Computed values

According to HSE06, AlCoRhNi [Pmmm] has a magnetic moment per atom of 0.73 μB per atom.
At the LDA level, BaCaAs2 [P-6m2] shows a G_VRH of 25.96 GPa, a polycrystalline Young's modulus (Hill) of 65.80 GPa, an elastic stiffness coefficient c11 of 79.03 GPa, an elastic stiffness coefficient c12 of 37.53 GPa, an elastic stiffness coefficient c13 of 27.81 GPa and an elastic stiffness coefficient c33 of 80.00 GPa.
According to r2SCAN+SOC, Zr2Cu2Ag2InAl [P-4m2] has a density of electronic states g(E) within roughly 0.2 eV on either side of the Fermi level of 0.336 states/eV per atom.
At the r2SCAN level, Ti4IrZn3 [P4/mmm] shows a formation energy per atom of -0.41 eV per atom.
At the PBEsol level, SrInB2O6 [R-3] (remark: without LO-TO splitting) shows a maximum zone-center phonon frequency (no LO-TO splitting) of 1235 cm^-1.
According to LDA, TiGe [Cmcm] (remark: doubtful: it includes the strain energy of another functional's geometry) has a formation energy per atom of -0.69 eV per atom.
At the PBEsol level, InGa4Sb5 [Imm2] shows a cell volume per atom of 29.7 Å³/atom.
According to MS-PBEl, Cr6Al2GaC3 [C2/m] has a density of electronic states g(E) within roughly 0.4 eV on either side of the Fermi level of 0.664 states/eV per atom, a spin polarisation of the electronic states near the Fermi level of -14.42 % and a highest spin magnetic moment among all atomic sites of 1.850 μ_B.
At the r2SCAN level, fluorite-type PtIn2 (shear strain of +4.5% between the [110] and [001] directions) shows a mean NN distance of 2.749 Å, a minimum first-shell coordination distance d_min of Pt of 2.749 Å and a longest Pt–neighbour distance in the first coordination sphere of 2.803 Å.
At the r2SCAN+D3(BJ) level, Ca2ZnAs2 [Cmc21] shows a hole conductivity effective mass (directional harmonic mean) of 0.313 m_e.
According to r2SCAN, Ti3Ag [Pm-3n] ((001) biaxial strain, ε = -2%) has a calculated E_gap of 0.00 eV.
According to PET-OMAD-S (machine-learned potential), Ga2AsSb [R-3m] has a minimum optical phonon frequency ω_min at the Γ point (imaginary modes negative) of 69.36 cm^-1.
At the HSE06 level, SnGe [P3m1] (at 3 GPa) shows a minimum optical phonon frequency ω_min at the Γ point (imaginary modes negative) of 34.97 cm^-1.
At the PBEsol level, FeRh2In [P4/mmm] (-4.5% strain applied along the [100] axis) shows a magnetic moment per atom of 1.05 μB per atom.
According to BEEF-vdW, Ag2HgI4 [I-42m] has a cell volume per atom of 41.9 Å³/atom. Experiment gives Ag2HgI4 (I-4) a volume of 36.01 Å³/atom (diffraction).
At the PBEsol level, VPd2Au [P4/mmm] shows a product of resistivity and electron mean free path, averaged over directions of 7.031 10⁻¹⁶ Ω m², a (ρλ)_ab of 6.061 10⁻¹⁶ Ω m², a c-axis resistivity–mean free path product of 10.34 10⁻¹⁶ Ω m², a polycrystalline Poisson's ratio ν (Hill average) of 0.353, a v_L (polycrystal) of 4.684 km s⁻¹ and a shear sound speed (polycrystalline) of 2.229 km s⁻¹.